DFT results

Within r2SCAN, AlInScHf (I4/mmm) (remark: without LO-TO splitting) is found to have a highest optical phonon frequency at Γ of 306 1/cm. Within vdW-DF-C09, InAgSTe (Cc) (remark: without LO-TO splitting) is found to have a highest optical phonon frequency at Γ of 291 1/cm. InAcF$_6$ (R$\bar{3}$m) (at a pressure of 8 GPa) was studied in PBEsol (remark: without LO-TO splitting), where its highest optical phonon frequency at Γ equals 597 1/cm. NbAs$_2$ (niobium diarsenide) (C2/m) (+1% isotropic strain within the (001) plane) was studied in PBEsol (remark: without LO-TO splitting), where its highest optical phonon frequency at Γ equals 288 1/cm. As measured, unstrained NbAs2 (monoclinic, C2/m) has a highest zone-centre phonon of 300 cm⁻¹ (single crystal, 10 K, polarized Raman scattering). Within PBEsol, Mn$_5$SbAs$_4$ (Immm) (remark: without LO-TO splitting) is found to have a highest optical phonon frequency at Γ of 282 1/cm. Within PET-MAD-S 1.6 (machine-learned potential), CuO (copper(II) oxide) (P4$_2$/mmc) (+4.5% isotropic strain within the (100) plane) (remark: without LO-TO splitting) is found to have a highest optical phonon frequency at Γ of 470 1/cm. Measurements on unstrained CuO (monoclinic (tenorite), C2/c) find a highest zone-centre phonon of 625 cm⁻¹ (powder, 300 K, Raman spectroscopy). Hg$_4$SSe$_3$ (R3m) was studied in r2SCAN (remark: without LO-TO splitting), where its highest optical phonon frequency at Γ equals 245 1/cm. Within PBEsol, Ga$_2$In$_2$PSb$_3$ (P3m1) (lattice parameters set to In$_2$Ga$_2$AsSb$_3$ values) (remark: without LO-TO splitting) is found to have a highest optical phonon frequency at Γ of 297 1/cm. Within HSE06+D3, BCl (P4$_2$/nmc) (at a pressure of 1 GPa) (remark: without LO-TO splitting) is found to have a highest optical phonon frequency at Γ of 1401 1/cm. As measured, BCl (P42/nmc) at ambient pressure has a highest zone-centre phonon of 1302 cm⁻¹ (Raman and infrared spectroscopy). Within PET-MAD-S 1.6 (machine-learned potential), Al$_6$TaCu (P4/mmm) (remark: without LO-TO splitting) is found to have a highest optical phonon frequency at Γ of 359 1/cm. Within PBEsol, TiZrSi (P4/nmm) (remark: without LO-TO splitting) is found to have a highest optical phonon frequency at Γ of 357 1/cm. CoPtIrTi (Pmmm) was studied in PBEsol (remark: without LO-TO splitting), where its highest optical phonon frequency at Γ equals 252 1/cm.